DFT results

EuBiW2O9 (space group Pnma) by PBE -> cell parameter a 32.993 Å, b-axis lattice constant 5.738 Å, length of lattice vector c 4.009 Å; vs observed: a = 32.295, b = 5.652, c = 3.985 Å (293 K, diffraction, on the paper's own axes)
B2 ZrRu (space group Pm-3m) by LAK -> cell parameter a 3.309 Å; vs observed: a = 3.25 Å (CsCl type)